Calculated properties

L10 NiCo (1 1 0) (space group P4/mmm, no. 123) (5.1 Å film) was studied in DFT-LDA, where its specific surface energy equals 3.5 J m⁻².
ordered In0.75Ga0.25N (11-20) (space group R3m, no. 160) (6.9 Å film) was studied in PET-MAD-S 1.6+D3(BJ) (machine-learned potential), where its specific surface energy equals 1.6 J m⁻².
Within DFT (PBE), MoO3 (space group P4/nmm) (remark: doubtful) is found to have a c44 of 35.08 GPa, a ν_H of 0.200, a polycrystalline P-wave velocity of 6.223 km/s, a S-wave velocity of the polycrystalline material of 3.812 km/s and a Debye temperature (elastic) of 511.0 K. When MoO3 (Pnma) is measured, the Debye temperature is 340 K (calorimetric, specific heat).
Within PBE+D3(BJ), CdSbSe3 (space group C2/m, no. 12) is found to have an average spacing between adjacent layers of 6.852 Å.
CoNaOTe (space group R3m, no. 160) was studied in DFT (PBEsol), where its cell volume per atom equals 16 A^3/atom.
Neutral interstitial boron in LaB6 (space group Pm-3m, no. 221) (28-atom cell, La-rich) was studied in r2SCAN meta-GGA, where its defect formation enthalpy ΔH_f equals 5.1 eV.
BN (space group Fmm2, no. 42) (under +0.75% of biaxial strain in the (010) plane) was studied in rev-vdW-DF2, where its lattice parameter a equals 2.531 Å, its unit-cell parameter b equals 6.562 Å and its unit-cell parameter c equals 4.377 Å.
A neutral sulfur vacancy defect (site 1 of 2) in a sheet of Zr2S2SeTe (36-atom cell) was studied in DFT (PBE), where its thickness excluding van der Waals radii equals 3.556 Å, its average outward relaxation of the first-neighbor shell around the defect equals 0.461 Å and its maximum host-atom displacement Δr_max equals 0.470 Å.
Within PBE+D3(BJ), ordered Sn0.25Ge0.75 (0 0 1) (space group C2/m, no. 12) (14.3 Å film, hydrogen-capped) is found to have a work function φ of 4.1 eV.
Within MACE-MPA-0+D3(BJ) (machine-learned potential), ordered Sc0.5In0.5N (11-20) (space group R-3m, no. 166) (6.5 Å film) is found to have a specific surface energy of 2.1 J m⁻².
P substituting for C (next to 3 Nb and 1 Si) in NbSiC2 (space group P63mc) (1 in 16) was studied in PET-OMAD-S (machine-learned potential), where its substitutional energy equals 0.1 eV.
A neutral Ga vacancy (site 1 of 2) in InGa2AlO6 (space group R3) (40-atom cell, from the pure elements) was studied in PET-OMat-S (machine-learned potential), where its defect formation enthalpy ΔH_f equals 8.3 eV.
A neutral aluminum-on-gallium antisite in AlGaO3 (space group R-3, no. 148) (40-atom cell) was studied in DFT (PBE), where its theoretical largest eigenvalue gap in the neighborhood of the Fermi level equals 4.218 eV and its theoretical energy separation between the highest filled and lowest empty states equals 4.218 eV. As measured, AlGaO3 (alloy, R-3c) has a band gap of 6.45 eV (film, XPS energy-loss onset).
Within DFT (PBE), Cl substituting for N in Hf2CN (space group P4/mmm) (1 in 8) is found to have a lattice parameter a of 3.287 Å, a unit-cell parameter c of 4.635 Å, a mean dopant–neighbour distance over the 6 closest atoms of 2.529 Å and a relative change in volume per atom of 3.044 %.
Zinc incorporated on the indium sublattice in ordered In0.25Ga0.75Se (space group P3m1, no. 156) (1 in 4) was studied in HSE06+D3(BJ) (remark: doubtful), where its cell spin magnetic moment equals 0.500 μ_B and its largest atomic spin magnetic moment equals 0.041 μ_B.
Within SevenNet-0 (machine-learned potential), Al5Zn2 (space group C2/m, no. 12) is found to have a cell volume per atom of 16 A^3/atom.